When Mo4Se5Te3 (Pm, #6) ((001)-plane biaxial strain: -0.5%) is calculated with r2SCAN+D3(BJ)-ATM (remark: without LO-TO splitting), the maximum zone-center phonon frequency (no LO-TO splitting) is 337 cm-1.

When Sb3Al4P4As3 (R3m, #160) is calculated with MACE-MPA-0 (machine-learned potential) (remark: without LO-TO splitting), the maximum zone-center phonon frequency (no LO-TO splitting) is 434 cm-1.

We ran MACE-MPA-0 (machine-learned potential) on Pb2SSe (P4/mmm) (+1% uniaxial strain along [001]) (remark: without LO-TO splitting) and found that its maximum zone-center phonon frequency (no LO-TO splitting) is 85 cm-1.

We ran GGA-PBE on Mg2CdZnO4 (P4mm, #99) (remark: without LO-TO splitting) and found that its maximum zone-center phonon frequency (no LO-TO splitting) is 555 cm-1.

We ran GFN1-xTB (tight binding) on Nb2Mo2Se7Te (P3m1, #156) (remark: without LO-TO splitting) and found that its maximum zone-center phonon frequency (no LO-TO splitting) is 293 cm-1.

When KAsO2 (Pbcm) (-2% biaxial strain in the (100) plane) is calculated with GGA-PBEsol (remark: without LO-TO splitting), the maximum zone-center phonon frequency (no LO-TO splitting) is 826 cm-1.

When CdCl2 (R-3m, #166) ((0001)-plane biaxial strain: -1%) is calculated with r2SCAN+D3(BJ)-ATM (remark: without LO-TO splitting), the maximum zone-center phonon frequency (no LO-TO splitting) is 233 cm-1.

When Hg2SSe (P3m1) (+1.2% biaxial strain in the (0001) plane) is calculated with GGA-PBEsol (remark: without LO-TO splitting), the maximum zone-center phonon frequency (no LO-TO splitting) is 239 cm-1.

We ran MACE-MPA-0 (machine-learned potential) on La2YLuO6 (Pm, #6) (remark: without LO-TO splitting) and found that its maximum zone-center phonon frequency (no LO-TO splitting) is 507 cm-1.

When rock salt InAs is calculated with GGA-PBE (remark: without LO-TO splitting), the maximum zone-center phonon frequency (no LO-TO splitting) is 110 cm-1. In the lab, InAs (zinc blende, F-43m) shows a highest zone-centre phonon of 217.3 cm⁻¹ (300 K, Raman).

When BaSrZr2O6 (Fm-3m, #225) is calculated with PET-OMat-S (machine-learned potential) (remark: without LO-TO splitting), the maximum zone-center phonon frequency (no LO-TO splitting) is 797 cm-1.

We ran LDA on rock salt CdS (remark: without LO-TO splitting) and found that its maximum zone-center phonon frequency (no LO-TO splitting) is 144 cm-1. In experiments on CdS (F-43m), the highest zone-centre phonon is 246 cm⁻¹ (film, 4.1 nm, 100 K, in situ resonant Raman).